We ran r2SCAN+rVV10 on Cs3BiSe3 (space group P213) and found that its V/N is 41.8 A^3/atom.

We ran r2SCAN+rVV10 on the (11$\bar{2}$0) surface plane of SiBCP (space group R3m, no. 160) and found that its surface energy γ is 2.45 J/m2.

We ran hybrid DFT (HSE06) on Cu$_{2}$MgO$_{4}$ (space group I4$_{1}$/amd, no. 141) and found that its largest principal value of the lattice thermal conductivity tensor at room temperature (HSE06, phonon BTE) is 47.51 W/m·K.

When the (001) surface of YTiSi (space group P4/nmm) is calculated with r2SCAN+rVV10, the surface energy γ is 0.98 J/m2.

When InNbO$_{3}$ (space group P1, no. 1) (spin-unpolarized) is calculated with DFT (r2SCAN), the heat of formation is -2.31 eV per atom.

We ran r2SCAN+rVV10 on the (10-14) surface of La2GeTe (space group R-3m) and found that its surface energy γ is 0.71 J/m2.

We ran DFT (r2SCAN) on Ta$_{8}$CN$_{7}$ (space group Fm$\bar{3}$m, no. 225) and found that its total magnetic moment per atom is 0.00 Bohr magnetons per atom.

We ran DFT (r2SCAN) on the (11$\bar{1}$) surface plane of Na$_{4}$Tl$_{4}$Al$_{6}$Si$_{6}$O$_{24}$BrF (space group P2, no. 3) and found that its surface energy γ is 0.99 J/m2.

We ran DFT (r2SCAN) on the (10$\bar{1}$0) surface plane of AlZr$_{3}$N$_{2}$ (space group P6$_{3}$/mmc, no. 194) and found that its WF is 3.34 eV.

We ran DFT (r2SCAN) on the (10-10) surface of PdPb (space group P63/mmc) and found that its WF is 3.99 eV.

We ran DFT (r2SCAN) on Ag3SF2 (space group Immm) and found that its heat of formation is -0.84 eV per atom.

We ran strained cells' stresses (r2SCAN+rVV10) on orthorhombic silicon diarsenide and found that its longitudinal elastic modulus (AMSET input) is 50 GPa.

We ran r2SCAN, at 300 K with vibrations on Ca4Al6O13 (space group I-43m) and found that its mean atomic volume at room temperature (r²SCAN, lattice vibrations included) is 14.89 A^3/atom. In experiments on it, the volume is 15.12 Å³/atom (diffraction).

We ran r2SCANh on Mg$_{2}$Ga$_{2}$(CN$_{2}$)$_{5}$ (space group P$\bar{1}$, no. 2) and found that its calculated direct gap E$_{g}$^dir is 3.95 eV, its calculated band-gap energy (incl. SOC) is 3.93 eV, its ρ$_{calc}$ is 2.56 g/cm^3 and its energy relative to the most stable decomposition products is 147 meV/atom.

We ran DFT (r2SCAN) on MgAg$_{3}$ (space group R$\bar{3}$m, no. 166) and found that its total magnetic moment per atom is 0.00 Bohr magnetons per atom.

When ordered BeTe$_{0.5}$Se$_{0.5}$ (space group P$\bar{4}$m2, no. 115) (temperature: 300) is calculated with Boltzmann equation in r2SCAN, the average lattice thermal conductivity at room temperature (r2SCAN) is 44.8 W/m·K, the smallest principal value of the lattice thermal conductivity tensor at room temperature from the Boltzmann transport equation with r²SCAN is 37.66 W/m·K, the max-to-min anisotropy ratio of the phonon thermal conductivity at room temperature from r²SCAN BTE calculations is 1.28, the average frequency-normalised phonon linewidth at room temperature (Boltzmann transport, r2SCAN) is 0.35 % and the relative coherence contribution to the lattice thermal conductivity at room temperature (BTE, r2SCAN) is 0.10 %.

We ran Boltzmann equation in r2SCAN+U on CmVO$_{4}$ (space group I4$_{1}$/amd, no. 141) and found that its κ$_{C}$/(κ$_{P}$ + κ$_{C}$) at T = 600 K (r2SCAN+U phonon BTE) is 9.76 % and its mean relative phonon linewidth at 600 K (BTE, r2SCAN+U) is 4.49 %.

When Ca3GeN3 (space group R-3) is calculated with hybrid DFT (HSE06), the calculated electronic band gap is 1.25 eV.

We ran DFT (r2SCAN) on Fe$_{4}$RuSi$_{5}$ (space group P4/mmm, no. 123) and found that its bulk elastic modulus is 269 GPa.

When Ag2TiO3 (space group P63cm) is calculated with r2SCAN+U, the ρ$_{calc}$ is 6.44 g/cm^3 and the energy relative to the most stable decomposition products is 0 meV/atom.

We ran DFT (r2SCAN) on Li$_{3}$CaSbO$_{5}$ (space group P$\bar{1}$, no. 2) and found that its ρ$_{calc}$ is 4.01 g/cm^3, its energy relative to the most stable decomposition products is 26 meV/atom and its cohesive energy is 4.57 eV per atom.

We ran r2SCAN+rVV10 on La$_{3}$Te$_{4}$ (space group I$\bar{4}$3d, no. 220) and found that its V/N is 32.3 A^3/atom. Experiment gives La3Te4 (I-43d) a volume of 31.88 Å³/atom (diffraction).

We ran DFT (r2SCAN) on Y$_{6}$Sc$_{7}$Te$_{8}$Se$_{6}$ (space group R$\bar{3}$, no. 148) and found that its bulk elastic modulus is 66 GPa.

When Ba$_{2}$SiSb$_{4}$ (space group Cm, no. 8) is calculated with DFT (r2SCAN), the total magnetic moment per atom is 0.00 Bohr magnetons per atom.